DFT results

vdW-DF-C09 predicts that methane (CH$_4$) [I$\bar{4}$3m] (at 1.5 GPa) has a calculated electronic band gap of 8.04 eV. DFT-PBEsol predicts that Mg$_2$ZnO$_3$ [P$\bar{6}$m2] (under biaxial strain of +2% in the (0001) plane) has a calculated electronic band gap of 1.68 eV. TM predicts that BaCu2O2 [I41/amd] (at 6 GPa) has a calculated electronic band gap of 1.52 eV. Experiment gives KYS2 (R-3m) a band gap of 4.01 eV (doped, band edge in photoluminescence excitation). DFT-r2SCAN gives KYS$_2$ [R$\bar{3}$m] (under biaxial strain of +1% in the (11$\bar{2}$0) plane) a calculated electronic band gap of 2.73 eV. r²SCAN+rVV10 gives YPb2BiO6 [C2/m] (on the lattice of YPb2SbO6) a calculated electronic band gap of 2.06 eV. DFT-HSE06 predicts that Fr5CuO2Po [P4/mmm] (+1% uniaxial strain along [110]) has a calculated electronic band gap of 1.30 eV. DFT-r2SCAN predicts that KCuO [I4/mmm] (+3% biaxial strain parallel to (001), zero out-of-plane strain) has a calculated electronic band gap of 1.48 eV. SOGGA11 predicts that Na2InGaH4 [Amm2] (+0.8% uniaxial strain along [001]) has a calculated electronic band gap of 1.06 eV. HISS+SOC predicts that BaCdAgGe2 [I-4m2] has a calculated electronic band gap of 0.00 eV. DFT-PBEsol gives ScAlN2 [P-4m2] (+2% biaxial strain in the (110) plane, other dimensions held) a calculated electronic band gap of 2.16 eV. DFT-PBEsol predicts that ZrCo$_4$Cu [F$\bar{4}$3m] has a calculated electronic band gap of 0.00 eV. GLLB-SC predicts that B$_5$N$_4$Sb [I$\bar{4}$] has a calculated electronic band gap of 3.85 eV. Experiment gives MgTi2O5 (Cmcm) a band gap of 3.6 eV (298 K). GW (G₀W₀@HSE06) gives magnesium dititanate (MgTi$_2$O$_5$) [Pmmn] a calculated electronic band gap of 5.93 eV. Experimentally, BN (P63/mmc) has a band gap of 6.0 eV (hexagonal). GW (G₀W₀@r²SCAN) gives h-BN [P63/mmc] a calculated electronic band gap of 6.10 eV. DFT-r2SCAN gives CaPt$_2$B$_2$C [I4/mmm] a calculated electronic band gap of 0.00 eV. When Se (P3121) is measured, the band gap is 1.74 eV (hexagonal, 300 K). HSE06+D3(BJ) predicts that trigonal selenium [P3$_1$21] has a calculated electronic band gap of 1.62 eV. vdW-DF2 predicts that CrMo$_3$Ru$_2$ [R$\bar{3}$m] (+2.4% biaxial strain parallel to (11$\bar{2}$0), zero out-of-plane strain) has a calculated electronic band gap of 0.00 eV. DFT (LDA) gives TaRh$_2$Al$_3$ [P4mm] (with the lattice vectors of TaAg$_2$Al$_3$) a calculated electronic band gap of 0.00 eV. DFT-HSE06 predicts that Al$_2$Ga$_2$SbAs$_3$ [Pmm2] has a calculated electronic band gap of 1.21 eV. Experimentally, Cu2AlGaTe4 (alloy, I-42d) has a band gap of 1.42 eV (nanostructure). PBEsol+D3 predicts that Cu$_2$AlGaTe$_4$ [I$\bar{4}$] has a calculated electronic band gap of 0.60 eV. LMBJ predicts that MgCdZn$_2$Te$_2$S$_2$ [P2] has a calculated electronic band gap of 2.13 eV. r²SCAN+D3(BJ) predicts that CaMgVI$_6$ [P312] (under biaxial strain of +2% in the (0001) plane) has a calculated electronic band gap of 2.35 eV. DFT-HSE06 predicts that CuSiPS [R3m] has a calculated electronic band gap of 1.00 eV. DFT-HSE06 gives Nb$_4$InGaC$_2$ [P$\bar{6}$m2] a calculated electronic band gap of 0.00 eV.